DFT results

## SnCdAg₂STe₃ (space group #8)
HSE12s results
V/N: 32 Å³/atom

## Mn₅Cd₂Te₇ (space group #160)
MACE-MPA-0 (machine-learned potential) results
remark: not the ground state
arithmetic mean of the Voigt and Reuss shear moduli: 12.77 GPa
Young's modulus E in the Hill approximation: 34.60 GPa
stiffness matrix element C11: 62.52 GPa
stiffness matrix element C12: 32.51 GPa
stiffness matrix element C13: 26.86 GPa
stiffness matrix element C33: 60.01 GPa

## Zn₄Be₂S₂TeSe₃ (space group #5)
r2SCAN results
Be-site bond length averaged over the 4 nearest neighbours: 2.247 angstrom

## La₂BaO₄ (space group #227)
r2SCAN results
lowest q = 0 optical phonon frequency ν_opt (minus sign if imaginary): 68.79 cm⁻¹
mean phonon thermal conductivity κ_ph at a temperature of 300 K: 7.190 W/(m·K)
isotopically pure lattice thermal conductivity κ_pure at 300 K, averaged over x, y and z: 7.200 W/(m·K)

## aluminum niobate (space group #216)
DSH results
computed minimum direct band gap: 9.409 eV

## inverse Heusler GaNiFe₂, on the lattice of Fe2NiSi
PET-OMat-S (machine-learned potential) results
lowest q = 0 optical phonon frequency ν_opt (minus sign if imaginary): 231.6 cm⁻¹

## TaLaCa₂O₆ (space group #148), +0.8% biaxial strain in the (0001) plane
PBEsol results
V/N: 14 Å³/atom

## KGeSb (space group #186)
TASK results
electron effective mass: 0.11 m_e

## AgZr₂Hf (space group #123)
BEEF-vdW results
V/N: 22 Å³/atom

## τ-MnAl (space group P4/mmm)
SevenNet-l3i5 (machine-learned potential) results
V/N: 13 Å³/atom

## AgZr6Al (space group P4/mmm), on the lattice of MgZr6Al
BEEF-vdW results
electronic density of states near the Fermi level (within about 0.2 eV): 1.031 states/eV per atom

## CsBaHgSb (space group F-43m)
vdW-DF3-opt2 results
stiffness matrix element C44: 15.96 GPa
Poisson's ratio (Voigt–Reuss–Hill average): 0.264
isotropic aggregate V_P: 2.508 km s⁻¹
transverse acoustic velocity v_T in polycrystalline form: 1.419 km s⁻¹
θ_D^el: 138.9 K

## lead metavanadate (space group #21)
HISS results
computed band gap E_g: 4.2 eV
measured: PbV2O6 (Pnma): band gap = 2.6 eV

## GaSrB₂O₆ (space group #148), -0.5% biaxial strain in the (0001) plane
HSE06 results
computed band gap E_g: 0.0 eV

## In₂Sc₄C (space group #139)
PBEsol results
remark: without LO-TO splitting
highest-frequency Γ mode without LO–TO splitting: 504 cm⁻¹

## Sn₂VS₃Se₃ (space group #146), +1.2% biaxial strain in the (0001) plane
HSE06+D3(BJ) results
computed band gap E_g: 0.0 eV

## VRbCl₃ (space group #194)
r2SCAN results
remark: not the ground state; doubtful: the run may have ended in a false, metastable or unconverged electronic or spin state
enthalpy of formation: -1.9 eV atom⁻¹

## ZnMnBaF₆ (space group #149)
HSE06 results
remark: without LO-TO splitting
highest-frequency Γ mode without LO–TO splitting: 421 cm⁻¹

## yttrium monosilicide (space group #63), on the lattice of LuSi
PBEsol results
remark: without LO-TO splitting
highest-frequency Γ mode without LO–TO splitting: 399 cm⁻¹

## GaIn₂BSb₂As₂ (space group #25)
PET-OMAD-S (machine-learned potential) results
arithmetic mean of the Voigt and Reuss shear moduli: 26.22 GPa
Young's modulus E in the Hill approximation: 68.27 GPa
Poisson's ratio (Voigt–Reuss–Hill average): 0.302
Vickers hardness (empirical model): 3.960 GPa
isotropic aggregate V_P: 4.003 km s⁻¹
transverse acoustic velocity v_T in polycrystalline form: 2.133 km s⁻¹

## Ca₂LiPSe (space group #123), -1.5% biaxial strain in the (001) plane
PET-OMat-S (machine-learned potential) results
strain-induced change in total energy: 4.656 meV atom⁻¹
average in-plane stress (tensile positive): -1.965 GPa

## SnBe₂SiAs₄ (space group #82), +0.8% biaxial strain in the (110) plane
HISS results
V/N: 20 Å³/atom

## Mg2Zn3STe4 (space group R3m), +0.5% biaxial strain in the (11-20) plane
r2SCAN results
cell length a: 4.322 angstrom
lattice parameter c: 53.09 angstrom
mass per unit volume: 4.586 g/cm3
mean nearest-neighbour distance: 2.601 angstrom
shortest bond length from S to its first coordination sphere: 2.457 angstrom
longest S–neighbour distance in the first coordination sphere: 2.580 angstrom

## MgIn2GeN4 (space group I-42m)
PBEsol results
θ_D^el: 466.8 K